{"compound": "PdS2Cl6", "space_group": "No. 2", "method": "N12", "remark": "doubtful: it includes the strain energy of another functional's geometry", "E_form [eV/atom]": -0.21}
{"compound": "OsPd8", "space_group": "No. 139", "method": "r2SCAN+D3(BJ)-ATM", "mean atomic volume [A^3/atom]": 14.7}
{"compound": "SrNiGe3", "space_group": "I4mm", "method": "PET-OMat-S (machine-learned potential)", "c44 [GPa]": 40.11, "isotropic Poisson ratio (VRH)": 0.292, "polycrystalline longitudinal elastic wave velocity vl [km s⁻¹]": 4.385, "polycrystalline transverse sound velocity [km s⁻¹]": 2.378, "θD^el [K]": 293.6}
{"compound": "Pt7Ni5", "space_group": "No. 25", "method": "MEAM (force field)", "G_Hill [GPa]": 67.03, "Young's modulus (Voigt–Reuss–Hill average) [GPa]": 183.7, "isotropic Poisson ratio (VRH)": 0.370, "polycrystalline longitudinal elastic wave velocity vl [km s⁻¹]": 4.368, "polycrystalline transverse sound velocity [km s⁻¹]": 1.981, "θD^el [K]": 279.7}
{"compound": "güggenite (MgCu2O3)", "system": "applied [100]–[001] shear of +3%", "method": "DFT (r2SCAN)", "nearest-neighbor distance averaged over all atoms [Å]": 1.934, "min. O–1NN distance [Å]": 1.904, "longest O–X distance (X = first-shell neighbor) [Å]": 2.145}
{"compound": "cubic PbTiO3", "space_group": "Pm-3m", "method": "DFT (LDA)", "remark": "doubtful: it includes the strain energy of another functional's geometry", "E_form [eV/atom]": -2.62, "expt.": "PbTiO3 (P4mm): formation enthalpy -1191 kJ/mol (single crystal, 298 K, Knudsen effusion mass spectrometry with DSC heat capacities)"}
{"compound": "Ta2HfS2Se4", "space_group": "No. 156", "system": "at 4 gigapascals", "method": "r2SCAN+D3(BJ)", "near-Fermi-level density of states (DOS, window half-width ≈ 0.2 eV) [states/eV per atom]": 0.535}
{"compound": "MgLa2CoAg", "space_group": "No. 123", "method": "MACE-MPA-0 (machine-learned potential)", "bulk modulus B [GPa]": 38}
{"compound": "LaPt", "space_group": "No. 194", "method": "hybrid DFT (HSE06)", "θD^el [K]": 164.4}
{"compound": "C8H10N2O3", "space_group": "No. 9", "system": "at 4 gigapascals", "method": "r2SCAN+D3(BJ)", "remark": "without LO-TO splitting", "highest optical phonon frequency at Γ [cm-1]": 3322}
{"compound": "YNi2Zn", "space_group": "No. 51", "system": "applied [100]–[001] shear of +3.6%", "method": "DFT (r2SCAN)", "near-Fermi-level density of states (DOS, window half-width ≈ 0.2 eV) [states/eV per atom]": 0.670, "strain energy [meV atom⁻¹]": 1.231, "τ [GPa]": 0.815}
{"compound": "Ru5CoAl6", "space_group": "Cmmm", "method": "rev-vdW-DF2", "near-Fermi-level density of states (DOS, window half-width ≈ 0.4 eV) [states/eV per atom]": 0.732}